Simulation summary

At the DFT-PBEsol level, Zr₂GeC MAX phase (P6₃/mmc) shows a cell volume per atom of 16.1 Å3/atom.
At the DFT-HSE06 level, La₂NiCdO₆ (R3̄) shows a theoretical bandgap energy of 2.33 eV.
According to PBEsol+SOC, WC-type VC has a DOS within ~0.2 eV of EF of 0.790 states/eV per atom, a maximum local spin moment of 0.560 μB and a largest orbital moment magnitude on any atom of 0.014 μB.
According to PET-OMat-S (machine-learned potential), Ir₂NiCu₅ (C2/m) (remark: without LO-TO splitting) has a highest Γ-point phonon frequency of 253 cm-1.
At the MEAM (force field) level, C3Si7 (Cm) (+1.6% biaxial strain in the (001) plane) shows an E(ε) − E(0) of 5.605 meV per atom and an average in-plane stress (tensile positive) of 3.915 GPa.
According to DFT-r2SCAN, WNb₁₀ (C2/m) (at the lattice parameters of WMo₁₀) has a DOS within ~0.4 eV of EF of 1.077 states/eV per atom.
At the DFT-PBEsol level, Hg5S2Te3 (I-4m2) shows a compression modulus of 48 GPa.
According to r²SCAN-L, V₄GaC₂As (P6̄m2) has an E_form of -0.57 eV/atom.
According to DFT-r2SCAN, GdNbO₄ (I4₁/a) has a net spin moment of 1.17 Bohr magnetons per atom.
According to vdW-DF-cx, Y₂CoMoO₆ (R3̄) (remark: not the ground state) has a net spin moment of 0.30 Bohr magnetons per atom.
At the MACE-MPA-0 (machine-learned potential) level, MgBi₂O₆ (Cmmm) shows a lowest zone-center optical phonon frequency (negative if imaginary) of 60.49 cm-1.
According to DFT-r2SCAN, Zr₆GeSb₂ (P6̄2c) has a DOS within ~0.4 eV of EF of 0.536 states/eV per atom.
At the r²SCAN+rVV10 level, NbSn2PtS8 (P2/m) shows a DOS within ~0.4 eV of EF of 0.239 states/eV per atom.
According to PET-MAD-S 1.6 (machine-learned potential), La₃RhZn₃Sn₂ (P6̄2m) (remark: without LO-TO splitting) has a highest Γ-point phonon frequency of 157 cm-1.
At the DFT (LDA) level, ZnTe (F-43m) shows a theoretical direct gap Eg,dir of 1.295 eV. As measured, it has a band gap of 2.25 eV (zinc blende).
At the DFT-r2SCAN level, Tl₂CrFCl₃ (Immm) shows an E_form of -1.56 eV/atom.
According to DFT-r2SCAN, Mn₂RuAuSb₂ (P4̄m2) (+2% [110] uniaxial strain) has a DOS within ~0.2 eV of EF of 0.527 states/eV per atom, a spin polarization around the Fermi energy of 17.33 %, a maximum local spin moment of 4.062 μB, an E(ε) − E(0) of 1.464 meV per atom and an applied uniaxial stress (σ > 0 for tension) of 1.198 GPa.
At the AM05 level, Cu₃AgAl₄O₈ (R3̄m) shows a me* of 0.64 mₑ.
According to SevenNet-l3i5 (machine-learned potential), InPd6Te (P4/mmm) (+2% uniaxial strain along [110]) has an E(ε) − E(0) of 1.830 meV per atom and an applied uniaxial stress (σ > 0 for tension) of 1.662 GPa.
According to SevenNet-0 (machine-learned potential), La₄Ni₆Rh₂SiGe₇ (I4̄2m) (remark: without LO-TO splitting) has a highest Γ-point phonon frequency of 296 cm-1.
According to optB88-vdW, Ni2CuSn (Fm-3m) (at 4 GPa) has a cell volume per atom of 13.1 Å3/atom. In experiments on Ni2CuSn (Fm-3m) at ambient pressure, the volume is 13.05 Å³/atom (diffraction).
At the PET-MAD-S 1.6 (machine-learned potential) level, AgAu₂AsTe₄ (I4̄2m) shows a cell volume per atom of 31.2 Å3/atom.
According to DFT-r2SCAN, Sn₅Hg₂Se₃Te₄ (Imm2) (remark: doubtful: it includes the strain energy of another functional's geometry) has an E_form of -0.24 eV/atom.
According to PET-MAD-S 1.6 (machine-learned potential), kyanite (Al₂SiO₅) ((001)-plane biaxial strain: +1%) (remark: doubtful: a label or description may not fit the structure that was computed) has an E(ε) − E(0) of 2.121 meV per atom and an average in-plane stress (tensile positive) of 3.612 GPa.
At the DFT-PBEsol level, RuZrNbN₂ (R3m) shows a cell volume per atom of 12.2 Å3/atom.
According to PBEsol+SOC, Na4NpO5 (I4/m) has a net spin moment of 0.08 Bohr magnetons per atom.
At the DFT-PBEsol level, Y₃AlO₆ (R3) (at p = 3 GPa) shows a unit-cell edge length a of 5.499 Å, a c lattice constant of 14.00 Å, a volumetric mass density of 5.296 g cm⁻³, an avg. NN distance rNN of 2.016 Å, a d_min(Al–first shell) of 1.924 Å and a longest Al bond length in the first coordination shell of 1.964 Å.
At the SCAN level, HfTaSnS₆ (P3m1) shows a DOS within ~0.2 eV of EF of 0.254 states/eV per atom.
According to DFT-PBEsol, CrMoIr2 (P2/m) (remark: doubtful) has a k at 589 nm of 4.411 and a k at 193 nm of 2.837.
According to DFT-PBEsol, SrPbHf2O6 (Pmma) (Pmma order with 33% unlike pairs) has an E_form of -3.09 eV/atom.
At the DFT-PBEsol level, VCu₈ (I4/mmm) (remark: not the ground state; without LO-TO splitting) shows a highest Γ-point phonon frequency of 262 cm-1.
At the GLLB-SC level, OCl₂ (I4₁/amd) (at p = 0.5 GPa) shows a me* of 1.32 mₑ.